Relaxed structures from a DFT study of W on Pb's site in PbZrO3 (Pbam)

They can include metastable forms and reference structures, such as a clean host or a free molecule. Learned potentials proposed many of the starting structures, and made any amorphous part.

A periodic cell (O96Pb31WZr32, charge +4), relaxed in r2SCAN:
160
Lattice="0 11.8259 -8.2202 0 -11.8259 -8.2202 -11.8314 0 -8.2202" pbc="T T T"
Zr -10.453 -1.566 -22.58
O -9.442 0.696 -21.779
W -10.947 1.485 -21.008
O -10.499 -1.867 -20.546
O -10.373 3.199 -20.505
O -11.178 0.591 -19.408
O -5.816 0.07 -18.826
O -11.756 5.902 -18.769
O -11.803 -5.841 -18.683
Zr -10.427 -7.383 -18.535
Zr -10.215 -1.472 -18.543
O -8.623 -0.204 -18.523
Zr -7.446 1.475 -18.506
Zr -10.371 4.362 -18.437
O -11.687 -8.984 -18.312
O -9.118 -3.114 -18.257
O -6.166 -2.773 -18.31
O -5.759 2.871 -18.205
O -8.749 3.009 -18.12
O -11.816 2.972 -18.01
Pb -7.178 -1.446 -16.489
O -10.712 -1.137 -16.518
Pb -4.729 1.516 -16.491
O -10.089 4.814 -16.47
O -7.73 7.042 -16.463
O -10.167 -7.096 -16.423
O -7.741 -4.818 -16.436
Pb -10.095 -4.373 -16.443
O -4.753 -1.174 -16.444
O -7.067 1.121 -16.432
Pb -10.577 1.538 -16.389
Pb -7.62 4.367 -16.419
Pb -10.083 7.425 -16.432
O -9.06 -3.093 -14.675
O -3.105 -3.049 -14.692
O -11.658 2.811 -14.676
O -8.993 8.905 -14.651
O -8.601 -8.613 -14.648
O -6.067 -2.899 -14.579
O -5.716 2.804 -14.634
O -8.684 3.118 -14.635
O -2.74 3.153 -14.599
O -11.5 -9.242 -14.457
Zr -10.344 -7.411 -14.463
Zr -1.677 1.454 -14.494
Zr -4.476 -7.352 -14.413
Zr -7.369 -4.411 -14.387
Zr -10.312 -1.472 -14.414
Zr -4.424 -1.497 -14.399
Zr -7.461 1.456 -14.388
Zr -10.435 4.461 -14.392
Zr -4.524 4.464 -14.388
Zr -7.356 7.396 -14.387
Zr -7.399 -10.237 -14.329
O -8.926 0.039 -14.289
O -5.971 5.894 -14.257
O -6.051 -6.02 -14.179
O -3.022 0.019 -14.245
O -8.945 5.972 -14.051
O -3.006 -5.88 -14.02
O -5.953 -0.026 -13.99
O -2.98 5.931 -14.004
O -8.992 -5.975 -13.858
O -0.039 0.099 -13.91
Pb -7.441 -7.221 -12.378
Pb -10.684 1.44 -12.389
Pb -4.8 1.5 -12.402
O -1.133 1.877 -12.41
O -10.231 4.089 -12.358
Pb -7.717 4.427 -12.378
Pb -1.769 4.534 -12.437
Pb -4.109 7.415 -12.353
Pb -4.717 -10.325 -12.298
O -7.117 -9.947 -12.294
O -4.316 -7.763 -12.34
Pb -1.808 -7.4 -12.347
Pb -10.088 -4.464 -12.267
O -7.573 -4.094 -12.336
O -1.67 -4.012 -12.346
O -10.489 -1.756 -12.342
O -4.529 -1.826 -12.321
Pb -7.063 -1.475 -12.267
O -7.232 1.851 -12.331
O -4.355 4.093 -12.343
Pb -10.062 7.324 -12.291
O -7.562 7.749 -12.333
O -4.619 10.008 -12.331
Pb -4.178 -4.405 -12.243
Pb -1.333 -1.634 -12.248
Pb -7.065 10.314 -12.214
O -8.897 -6.021 -10.775
O -2.921 -5.912 -10.655
O -11.792 0.034 -10.594
O -5.842 0.059 -10.61
O -8.88 5.904 -10.645
O -2.92 5.873 -10.637
O -5.933 -5.905 -10.518
O -2.685 -0.139 -10.475
O -8.835 -0.029 -10.423
O -5.908 5.937 -10.421
Zr -4.494 -7.365 -10.28
Zr -7.358 -4.425 -10.284
Zr -1.433 -4.425 -10.271
Zr -10.282 -1.465 -10.284
Zr -4.323 -1.413 -10.277
Zr -7.456 1.48 -10.263
Zr -1.499 1.583 -10.297
Zr -4.501 4.46 -10.303
Zr -1.388 7.328 -10.3
Zr -7.34 7.36 -10.282
Zr -4.373 10.365 -10.271
O -0.32 -2.611 -10.179
O -2.801 -8.74 -10.079
O -9.111 -3.152 -10.062
O -3.19 -3.125 -10.066
O -6.117 -2.813 -10.078
O -8.736 3.082 -10.055
O -5.804 2.882 -9.963
O -2.863 2.965 -10.049
O -3.13 8.722 -10.029
O -0.192 9.019 -10.038
Pb -10.604 1.466 -8.393
Pb -1.295 10.283 -8.374
Pb -1.78 -7.386 -8.291
O -1.162 1.023 -8.3
Pb -7.577 4.376 -8.312
Pb -4.165 7.468 -8.26
O -1.188 -10.637 -8.232
O -4.131 -7.03 -8.231
O -1.732 -4.748 -8.224
Pb -4.201 -4.325 -8.173
Pb -7.089 -1.523 -8.198
Pb -1.278 -1.503 -8.185
O -4.696 -1.159 -8.236
O -10.611 -1.053 -8.183
O -7.228 1.168 -8.175
Pb -4.723 1.546 -8.24
Pb -1.708 4.398 -8.236
O -4.182 4.767 -8.231
O -1.743 7.053 -8.238
O -6.037 -2.902 -6.483
O -3.138 -3.087 -6.367
O -0.152 -2.861 -6.374
O -5.738 2.799 -6.397
O -2.777 3.096 -6.441
O -0.178 9.021 -6.4
Zr -1.397 -4.46 -6.163
Zr -4.412 -1.46 -6.153
Zr -1.557 1.449 -6.216
Zr -1.481 7.358 -6.182
O -3.027 0.037 -6.053
O -0.075 5.878 -6.016
O -0.067 -6.061 -5.91
O -6.101 -0.092 -5.881
O -0.035 -0.02 -5.845
O -1.35 1.799 -4.157
O -1.627 -4.087 -4.11
Pb -1.144 -1.496 -4.125
O -2.879 -0.07 -2.168
Zr -1.544 1.481 -2.11

A periodic cell (O96Pb31WZr32, charge +2, atomic moments summing to 1.8 μB), relaxed in r2SCAN:
160
Lattice="0 11.8259 -8.2202 0 -11.8259 -8.2202 -11.8314 0 -8.2202" pbc="T T T"
Zr -10.287 -1.399 -22.549
O -11.665 2.776 -22.468
O -11.634 0.288 -21.937
O -10.478 -1.906 -20.551
W -11.314 1.878 -20.551
O -10.183 3.536 -20.551
O -11.635 0.288 -19.164
O -5.845 0.024 -18.876
O -11.785 5.868 -18.751
O -11.825 -5.886 -18.647
Zr -10.289 -1.4 -18.553
O -8.743 -0.095 -18.561
O -11.664 2.775 -18.632
Zr -10.422 -7.378 -18.495
Zr -7.442 1.468 -18.518
Zr -10.338 4.401 -18.494
O -9.106 -3.072 -18.254
O -6.129 -2.8 -18.291
O -5.726 2.84 -18.213
O -8.668 3.059 -18.149
Pb -10.527 -10.379 -16.519
Pb -7.622 -7.476 -16.489
Pb -10.095 -4.365 -16.49
Pb -7.163 -1.49 -16.496
O -10.696 -1.07 -16.476
Pb -4.715 1.524 -16.47
O -10.132 4.711 -16.474
O -7.728 7.048 -16.453
O -10.132 -7.116 -16.407
O -7.728 -4.779 -16.429
O -4.74 -1.193 -16.442
O -7.065 1.105 -16.444
Pb -10.527 1.447 -16.364
Pb -7.621 4.349 -16.393
Pb -10.094 7.46 -16.391
O -8.665 -8.764 -14.729
O -5.751 2.847 -14.669
O -2.806 3.043 -14.673
O -9.097 -3.132 -14.636
O -3.176 -3.134 -14.635
O -6.124 -2.839 -14.582
O -0.262 -2.687 -14.578
O -11.61 2.778 -14.576
O -8.689 3.077 -14.645
O -9.103 8.756 -14.628
Zr -1.6 1.445 -14.459
Zr -7.441 -10.358 -14.363
Zr -10.339 -7.425 -14.388
Zr -4.488 -7.371 -14.382
Zr -7.358 -4.434 -14.386
Zr -10.303 -1.475 -14.387
Zr -4.39 -1.496 -14.398
Zr -7.435 1.458 -14.391
Zr -10.422 4.448 -14.387
Zr -4.502 4.454 -14.376
Zr -7.346 7.382 -14.386
O -2.858 -0.12 -14.251
O -8.903 0.025 -14.338
O -5.905 5.937 -14.257
O -8.742 11.731 -14.323
O -5.963 -5.946 -14.176
O -11.824 5.94 -14.234
O -11.787 -5.96 -14.131
O -8.873 5.896 -14.055
O -2.933 -5.913 -14.011
O -5.882 0.007 -14.009
O -2.916 5.874 -14.024
O -8.891 -6.007 -13.876
Pb -4.725 -10.391 -12.332
O -7.194 -9.99 -12.33
O -4.291 -7.733 -12.33
Pb -7.504 -7.313 -12.333
Pb -1.798 -7.341 -12.331
Pb -10.065 -4.443 -12.329
Pb -4.132 -4.434 -12.329
O -7.574 -4.073 -12.331
O -1.633 -4.043 -12.331
O -4.587 -1.853 -12.331
O -10.464 -1.791 -12.33
Pb -7.039 -1.517 -12.33
Pb -1.177 -1.474 -12.333
Pb -10.665 1.485 -12.332
Pb -4.783 1.468 -12.331
O -7.232 1.824 -12.331
O -1.499 1.789 -12.33
O -10.186 4.081 -12.331
O -4.315 4.081 -12.331
Pb -7.739 4.452 -12.332
Pb -1.797 4.506 -12.331
Pb -10.047 7.401 -12.331
Pb -4.09 7.451 -12.33
O -7.578 7.724 -12.331
O -4.553 9.977 -12.33
Pb -7.054 10.349 -12.329
O -8.889 -6.008 -10.785
O -2.932 -5.914 -10.651
O -5.883 0.007 -10.652
O -8.873 5.895 -10.605
O -2.915 5.873 -10.637
O -5.959 -5.942 -10.482
O -2.862 -0.118 -10.409
O -5.904 5.938 -10.405
Zr -1.523 -10.35 -10.288
Zr -4.488 -7.371 -10.279
Zr -7.358 -4.435 -10.276
Zr -1.424 -4.415 -10.28
Zr -10.304 -1.475 -10.274
Zr -4.39 -1.495 -10.264
O -8.903 0.025 -10.323
Zr -7.435 1.458 -10.27
Zr -4.503 4.454 -10.286
Zr -1.38 7.336 -10.288
Zr -7.347 7.381 -10.275
Zr -4.364 10.356 -10.275
Zr -1.601 1.445 -10.202
O -6.127 -2.837 -10.079
O -0.262 -2.687 -10.081
O -11.613 2.78 -10.085
O -3.142 8.693 -10.068
O -2.765 -8.732 -10.015
O -9.1 -3.133 -10.027
O -3.179 -3.136 -10.028
O -5.75 2.846 -9.995
O -2.806 3.044 -9.988
O -8.691 3.075 -10.015
O -0.173 8.991 -10.023
Pb -4.174 7.448 -8.26
Pb -1.249 10.261 -8.28
O -1.105 -10.666 -8.203
Pb -1.778 -7.402 -8.244
O -4.121 -7.015 -8.224
O -1.746 -4.759 -8.215
Pb -4.174 -4.379 -8.181
Pb -1.248 -1.565 -8.161
Pb -7.162 -1.491 -8.166
O -4.74 -1.192 -8.219
O -10.697 -1.07 -8.185
O -7.064 1.108 -8.217
O -1.105 1.16 -8.239
Pb -4.714 1.524 -8.192
Pb -1.779 4.423 -8.199
O -4.122 4.81 -8.217
O -1.746 7.067 -8.227
O -3.139 -3.13 -6.375
O -6.125 -2.802 -6.371
O -0.17 -2.837 -6.42
O -5.723 2.837 -6.444
O -2.763 3.096 -6.425
Zr -1.38 -4.49 -6.153
Zr -4.364 -1.471 -6.166
Zr -1.523 1.476 -6.154
Zr -1.425 7.41 -6.161
O -2.917 -0.024 -6.042
O -5.846 0.023 -5.784
O -0.003 -0.016 -5.803
O -1.612 -4.095 -4.111
Pb -1.162 -1.449 -4.109
O -1.342 1.807 -4.111
O -0.003 -0.015 -2.418
O -2.916 -0.025 -2.178

A periodic cell (O96Pb31WZr32), relaxed in r2SCAN:
160
Lattice="0 11.8259 -8.2202 0 -11.8259 -8.2202 -11.8314 0 -8.2202" pbc="T T T"
Zr -10.317 -1.381 -22.54
O -11.615 0.306 -21.951
W -11.52 2.153 -20.852
O -10.279 3.756 -20.665
O -10.501 -1.85 -20.524
O -5.941 -0.016 -18.878
O -11.653 2.62 -18.847
Zr -10.443 -7.375 -18.518
Zr -10.327 -1.428 -18.525
O -8.866 -0.037 -18.546
Zr -7.497 1.459 -18.527
Zr -10.387 4.369 -18.528
O -6.084 -2.866 -18.264
O -9.058 -3.068 -18.195
O -5.759 2.808 -18.222
O -8.705 3.08 -18.209
Pb -10.576 -10.364 -16.506
Pb -7.604 -7.419 -16.524
O -10.078 -7.068 -16.47
Pb -10.157 -4.297 -16.513
Pb -7.155 -1.502 -16.482
Pb -4.739 1.531 -16.473
O -10.237 4.637 -16.496
O -7.774 7.034 -16.453
O -7.691 -4.799 -16.423
O -10.619 -1.104 -16.393
O -4.77 -1.148 -16.447
O -7.106 1.11 -16.45
Pb -7.646 4.359 -16.428
Pb -10.131 7.492 -16.391
O -10.706 10.734 -16.398
Pb -10.512 1.385 -16.28
O -8.627 -8.68 -14.679
O -3.173 -3.116 -14.658
O -5.766 2.84 -14.706
O -8.69 3.104 -14.658
O -11.515 -9.058 -14.62
O -9.055 -3.077 -14.617
O -6.116 -2.834 -14.571
O -0.253 -2.709 -14.588
O -9.124 8.774 -14.629
Zr -10.339 -7.326 -14.459
O -11.564 2.724 -14.471
O -2.754 3.19 -14.509
Zr -7.472 -10.327 -14.371
Zr -4.521 -7.377 -14.373
Zr -7.366 -4.416 -14.4
Zr -1.441 -4.391 -14.362
Zr -10.313 -1.483 -14.352
Zr -4.362 -1.457 -14.401
Zr -7.435 1.485 -14.386
Zr -1.547 1.556 -14.398
Zr -10.445 4.456 -14.399
Zr -4.529 4.466 -14.362
Zr -7.386 7.38 -14.391
O -2.85 -0.121 -14.323
O -8.962 0.092 -14.311
O -6.012 5.893 -14.291
O -8.749 11.732 -14.341
O -6.007 -5.967 -14.151
O -8.962 5.938 -14.068
O -3.117 6.041 -14.115
O -3.01 -5.876 -13.99
O -5.92 0.003 -14.007
O -8.933 -5.911 -13.933
Pb -7.584 -7.326 -12.371
Pb -4.146 -4.455 -12.375
Pb -7.04 -1.48 -12.379
Pb -1.256 -1.227 -12.361
Pb -1.619 4.464 -12.445
Pb -7.076 10.369 -12.376
Pb -4.764 -10.373 -12.339
O -7.234 -9.983 -12.33
O -4.346 -7.737 -12.317
Pb -1.834 -7.384 -12.336
Pb -10.057 -4.409 -12.307
O -7.622 -4.097 -12.313
O -1.672 -4.064 -12.314
O -10.498 -1.821 -12.301
O -4.567 -1.811 -12.321
Pb -10.691 1.545 -12.35
O -7.248 1.849 -12.332
O -10.209 4.08 -12.34
O -4.492 4.121 -12.329
Pb -7.724 4.443 -12.294
Pb -10.067 7.395 -12.348
Pb -4.132 7.359 -12.325
O -7.612 7.716 -12.336
O -4.571 9.981 -12.336
O -1.58 1.355 -12.245
Pb -4.769 1.476 -12.245
O -8.99 -6.002 -10.754
O -5.981 -0.036 -10.683
O -3.047 -5.875 -10.629
O -8.959 5.951 -10.643
O -6.056 -6 -10.453
O -0.104 5.746 -10.536
O -3.131 6.048 -10.489
O -0.11 -5.998 -10.42
O -0.228 -0.252 -10.387
O -6.05 5.814 -10.375
Zr -1.551 -10.353 -10.252
Zr -4.535 -7.376 -10.273
Zr -7.378 -4.436 -10.269
Zr -1.455 -4.435 -10.293
Zr -10.335 -1.467 -10.253
O -8.931 0.023 -10.34
O -3.119 0.054 -10.262
Zr -7.466 1.452 -10.272
Zr -4.495 4.445 -10.302
Zr -1.423 7.331 -10.284
Zr -7.373 7.38 -10.269
Zr -4.392 10.357 -10.285
Zr -4.431 -1.508 -10.242
Zr -1.606 1.423 -10.177
O -2.778 -8.712 -10.067
O -11.605 2.759 -10.085
O -8.65 3.133 -10.079
O -2.76 3.122 -10.062
O -9.116 -3.13 -10.013
O -6.111 -2.885 -10.045
O -5.703 2.759 -10.03
O -3.084 8.799 -9.984
O -0.159 8.919 -10.006
O -3.083 -3.024 -9.948
O -0.069 -2.997 -9.857
Pb -1.778 -7.368 -8.27
Pb -1.18 -1.532 -8.313
Pb -4.157 7.425 -8.31
Pb -1.294 10.303 -8.273
O -1.133 -10.694 -8.227
O -4.154 -7.085 -8.228
O -1.79 -4.848 -8.209
Pb -4.155 -4.417 -8.151
O -4.824 -1.138 -8.199
O -7.082 1.127 -8.218
O -1.121 1.318 -8.174
Pb -4.71 1.509 -8.209
Pb -1.794 4.419 -8.187
O -4.159 4.723 -8.191
O -1.747 7.024 -8.207
Pb -7.201 -1.475 -8.144
O -3.105 -3.04 -6.452
O -0.134 -2.899 -6.416
O -6.144 -2.815 -6.367
O -5.714 2.797 -6.382
O -2.734 3.152 -6.316
Zr -1.44 -4.44 -6.159
Zr -4.383 -1.459 -6.166
Zr -1.548 1.476 -6.127
O -2.994 0.038 -6.009
O -0.068 5.896 -6.003
O -0.126 -6.053 -5.936
O -5.911 0.005 -5.76
O -0.055 -0.048 -5.784
O -1.695 -4.11 -4.105
Pb -1.19 -1.424 -4.093
O -1.331 1.813 -4.084
O -0.076 -0.078 -2.404
O -2.993 0.023 -2.198

A periodic cell (O96Pb31WZr32, charge -2, atomic moments summing to 1.8 μB), relaxed in r2SCAN:
160
Lattice="0 11.8259 -8.2202 0 -11.8259 -8.2202 -11.8314 0 -8.2202" pbc="T T T"
Zr -10.294 -1.449 -22.581
O -8.852 -0.035 -22.54
O -10.563 -1.792 -20.554
W -11.573 2.568 -20.556
O -10.007 3.967 -20.553
O -5.96 -0.052 -18.906
O -8.867 -0.024 -18.567
Zr -10.425 -7.403 -18.497
Zr -10.297 -1.451 -18.528
Zr -7.477 1.46 -18.512
Zr -10.369 4.418 -18.513
O -11.545 2.652 -18.39
O -6.054 -2.896 -18.253
O -5.713 2.771 -18.29
O -9.038 -3.078 -18.236
O -8.649 3.107 -18.209
Pb -10.586 -10.389 -16.471
Pb -7.647 -7.43 -16.467
Pb -10.121 -4.347 -16.483
Pb -7.14 -1.54 -16.477
O -4.787 -1.121 -16.466
O -10.11 4.72 -16.453
O -10.106 -7.106 -16.435
O -7.697 -4.792 -16.44
O -10.597 -1.145 -16.421
O -7.089 1.111 -16.448
Pb -10.582 1.437 -16.414
Pb -4.683 1.493 -16.432
Pb -7.642 4.389 -16.418
O -7.698 7.038 -16.447
Pb -10.119 7.478 -16.41
O -8.652 -8.724 -14.681
O -3.056 -3.034 -14.672
O -5.706 2.77 -14.66
O -9.039 -3.091 -14.625
O -6.091 -2.847 -14.628
O -11.586 2.741 -14.579
O -8.653 3.108 -14.625
O -2.738 3.139 -14.56
O -9.043 8.742 -14.65
O -11.548 -9.169 -14.501
Zr -7.474 -10.362 -14.378
Zr -10.367 -7.408 -14.374
Zr -4.511 -7.404 -14.383
Zr -7.339 -4.452 -14.402
Zr -10.301 -1.487 -14.386
Zr -4.374 -1.485 -14.407
O -3.066 0.049 -14.407
Zr -7.439 1.456 -14.393
Zr -1.512 1.479 -14.39
Zr -10.423 4.42 -14.392
Zr -4.492 4.426 -14.365
Zr -7.356 7.36 -14.391
O -0.2 -0.262 -14.293
O -6.043 5.802 -14.303
O -5.973 -5.975 -14.218
O -8.909 0.031 -14.249
O -3.193 6.113 -14.247
O -8.909 -5.913 -14.01
O -3.019 -5.889 -14.007
O -5.957 -0.034 -13.983
O -8.955 5.94 -14.023
Pb -4.77 -10.35 -12.336
O -7.249 -9.986 -12.334
O -4.316 -7.763 -12.333
Pb -7.617 -7.382 -12.327
Pb -1.793 -7.4 -12.338
Pb -4.105 -4.485 -12.344
Pb -9.997 -4.417 -12.336
O -7.564 -4.112 -12.334
O -1.637 -4.099 -12.334
O -10.493 -1.853 -12.335
O -4.544 -1.809 -12.333
Pb -7.057 -1.471 -12.344
Pb -1.196 -1.285 -12.343
O -1.457 1.245 -12.335
Pb -4.757 1.448 -12.305
Pb -10.667 1.486 -12.331
O -7.234 1.855 -12.334
O -10.205 4.057 -12.333
O -4.5 4.14 -12.334
Pb -7.691 4.425 -12.329
Pb -1.593 4.625 -12.329
Pb -10.051 7.339 -12.339
Pb -4.137 7.34 -12.338
O -7.562 7.696 -12.334
O -4.577 9.947 -12.334
Pb -7.057 10.363 -12.34
O -8.914 -5.91 -10.657
O -3.024 -5.882 -10.658
O -5.967 -0.04 -10.687
O -8.96 5.945 -10.645
O -0.086 -6.019 -10.451
O -0.097 5.798 -10.499
O -5.981 -5.98 -10.448
O -0.213 -0.272 -10.377
O -8.92 0.039 -10.418
O -6.056 5.789 -10.363
O -3.201 6.117 -10.419
Zr -1.537 -10.368 -10.29
Zr -4.51 -7.4 -10.286
Zr -7.339 -4.45 -10.266
Zr -1.423 -4.45 -10.292
Zr -10.303 -1.488 -10.284
Zr -4.376 -1.491 -10.262
O -3.095 0.074 -10.268
Zr -7.446 1.454 -10.273
Zr -1.51 1.475 -10.28
Zr -4.493 4.429 -10.302
Zr -7.357 7.361 -10.278
Zr -1.423 7.395 -10.267
Zr -4.372 10.356 -10.282
O -2.728 -8.697 -10.096
O -11.583 2.739 -10.088
O -2.73 3.145 -10.116
O -0.119 8.914 -10.051
O -9.035 -3.087 -10.041
O -3.045 -3.022 -9.99
O -6.083 -2.853 -10.033
O -5.688 2.749 -10.032
O -8.645 3.116 -10.047
O -3.061 8.825 -9.967
O -0.047 -3.004 -9.92
Pb -1.196 -1.483 -8.382
O -1.173 -10.63 -8.261
Pb -4.136 7.366 -8.347
Pb -1.759 -7.437 -8.248
O -4.141 -7.135 -8.248
O -1.746 -4.85 -8.228
Pb -7.141 -1.542 -8.193
O -10.594 -1.149 -8.247
O -4.788 -1.114 -8.202
O -7.085 1.116 -8.222
O -1.177 1.198 -8.189
Pb -4.675 1.483 -8.242
Pb -1.758 4.387 -8.201
O -4.144 4.683 -8.201
O -1.746 6.973 -8.22
Pb -4.132 -4.467 -8.102
Pb -1.196 10.351 -8.062
O -3.064 -3.004 -6.475
O -0.053 8.828 -6.521
O -6.063 -2.884 -6.408
O -0.122 -2.909 -6.399
O -5.713 2.77 -6.367
O -2.726 3.13 -6.346
Zr -1.421 -4.434 -6.18
Zr -4.37 -1.471 -6.166
Zr -1.535 1.458 -6.159
Zr -1.423 7.376 -6.159
O -3.008 0.044 -5.98
O -0.083 5.809 -5.993
O -0.09 -6.023 -5.948
O -0.035 -0.052 -5.781
O -5.954 -0.048 -5.758
O -1.722 -4.103 -4.114
Pb -1.16 -1.454 -4.116
O -1.299 1.834 -4.114
O -0.039 -0.055 -2.447
O -3.01 0.045 -2.246

A periodic cell (O96Pb31WZr32, charge -4), relaxed in r2SCAN with forces of up to 0.20 eV/Å left:
160
Lattice="0 11.8259 -8.2202 0 -11.8259 -8.2202 -11.8314 0 -8.2202" pbc="T T T"
O -8.851 -0.022 -22.541
O -10.559 -1.759 -20.548
W -11.598 2.658 -20.547
O -9.867 3.887 -20.547
O -5.947 -0.036 -18.903
O -8.866 -0.01 -18.552
Zr -10.393 4.421 -18.566
Zr -10.417 -7.39 -18.482
Zr -10.286 -1.454 -18.518
Zr -7.468 1.468 -18.497
O -11.702 6.031 -18.5
O -11.457 2.581 -18.355
O -9.03 -3.073 -18.27
O -6.063 -2.867 -18.263
O -5.707 2.793 -18.268
O -8.64 3.093 -18.167
Pb -7.136 -1.529 -16.474
O -4.776 -1.133 -16.452
O -7.701 7.086 -16.453
Pb -10.156 7.427 -16.451
Pb -10.557 -10.372 -16.43
Pb -7.673 -7.432 -16.442
O -10.091 -7.113 -16.433
O -7.696 -4.747 -16.423
Pb -10.157 -4.395 -16.428
O -10.575 -1.158 -16.41
O -7.092 1.099 -16.433
Pb -10.559 1.449 -16.442
Pb -4.649 1.534 -16.392
Pb -7.667 4.39 -16.429
O -10.091 4.718 -16.443
Pb -1.196 -1.415 -16.234
O -8.65 -8.74 -14.711
O -5.744 2.822 -14.691
O -2.87 3.041 -14.734
O -9.085 -3.129 -14.574
O -3.065 -3.036 -14.6
O -6.129 -2.79 -14.591
O -11.602 2.78 -14.571
O -8.662 3.099 -14.613
O -9.039 8.74 -14.591
O -11.462 -9.24 -14.521
Zr -7.466 -10.356 -14.379
Zr -4.505 -7.383 -14.37
O -11.705 -5.793 -14.376
Zr -7.334 -4.446 -14.389
Zr -10.305 -1.475 -14.383
Zr -4.359 -1.469 -14.399
O -3.029 0.043 -14.359
Zr -7.437 1.464 -14.389
Zr -1.493 1.55 -14.351
Zr -10.415 4.431 -14.395
Zr -4.487 4.439 -14.352
Zr -7.356 7.372 -14.395
Zr -10.283 10.371 -14.36
Zr -10.394 -7.402 -14.306
O -0.194 -0.269 -14.333
O -6.022 5.832 -14.329
O -3.189 6.133 -14.281
O -5.915 -5.911 -14.209
O -8.862 -0.005 -14.219
O -8.824 -5.956 -13.976
O -2.979 -5.908 -13.996
O -5.908 0.023 -13.966
O -8.931 5.94 -14.019
Pb -4.765 -10.367 -12.326
O -7.238 -9.995 -12.328
O -4.287 -7.768 -12.328
Pb -7.586 -7.372 -12.32
Pb -1.778 -7.357 -12.326
Pb -9.979 -4.383 -12.326
Pb -4.071 -4.443 -12.342
O -7.544 -4.075 -12.328
O -1.604 -4.133 -12.329
O -10.511 -1.85 -12.332
O -4.559 -1.794 -12.328
Pb -7.045 -1.485 -12.337
Pb -1.192 -1.246 -12.33
O -1.317 1.134 -12.329
Pb -4.764 1.421 -12.306
Pb -10.676 1.511 -12.322
O -7.217 1.876 -12.328
O -10.197 4.076 -12.328
O -4.551 4.169 -12.329
Pb -7.69 4.43 -12.319
Pb -1.463 4.552 -12.328
Pb -10.023 7.367 -12.346
Pb -4.09 7.351 -12.322
O -7.537 7.685 -12.328
O -4.572 9.971 -12.329
Pb -7.036 10.348 -12.336
O -8.828 -5.953 -10.68
O -2.985 -5.9 -10.661
O -5.92 0.014 -10.691
O -8.939 5.945 -10.639
O -0.073 -6.003 -10.42
O -5.922 -5.919 -10.443
O -8.876 0.003 -10.441
O -3.193 6.133 -10.374
Zr -1.517 -10.359 -10.274
Zr -4.504 -7.382 -10.286
Zr -7.332 -4.443 -10.267
Zr -1.415 -4.431 -10.279
Zr -10.309 -1.48 -10.275
Zr -4.358 -1.473 -10.259
O -0.204 -0.277 -10.323
O -3.053 0.063 -10.308
Zr -7.443 1.46 -10.266
Zr -1.491 1.545 -10.306
Zr -4.488 4.438 -10.302
O -6.031 5.824 -10.333
Zr -7.361 7.373 -10.262
Zr -1.395 7.398 -10.265
Zr -4.361 10.366 -10.268
O -2.726 -8.693 -10.056
O -9.085 -3.129 -10.086
O -6.12 -2.796 -10.061
O -11.592 2.772 -10.088
O -8.653 3.108 -10.052
O -0.17 8.992 -10.067
O -3.053 -3.025 -10.05
O -5.73 2.804 -9.988
O -3.071 8.834 -10.003
O -0.036 -2.998 -9.909
O -2.86 3.047 -9.924
Pb -1.193 -1.432 -8.41
Pb -4.136 7.348 -8.375
Pb -1.775 -7.431 -8.265
O -4.146 -7.067 -8.259
Pb -4.646 1.532 -8.265
O -1.153 -10.606 -8.245
O -1.768 -4.804 -8.228
Pb -7.132 -1.53 -8.186
O -10.57 -1.163 -8.247
O -4.778 -1.125 -8.206
O -7.093 1.102 -8.224
O -1.157 1.223 -8.192
Pb -1.777 4.384 -8.17
O -4.152 4.756 -8.179
O -1.766 7.027 -8.21
Pb -4.136 -4.483 -8.057
O -0.043 8.835 -6.515
O -3.068 -2.989 -6.442
O -6.069 -2.856 -6.389
O -0.168 -2.836 -6.378
O -5.714 2.797 -6.385
O -2.733 3.128 -6.382
Zr -1.397 -4.428 -6.171
Zr -4.356 -1.46 -6.168
Zr -1.516 1.466 -6.163
Zr -1.413 7.393 -6.16
O -2.997 0.059 -5.989
O -0.06 5.834 -6.01
O -5.94 -0.032 -5.754
O -0.004 -0.011 -5.778
O -1.696 -4.048 -4.109
Pb -1.156 -1.474 -4.108
O -1.306 1.852 -4.108
O -0.007 -0.014 -2.442
O -2.998 0.06 -2.227
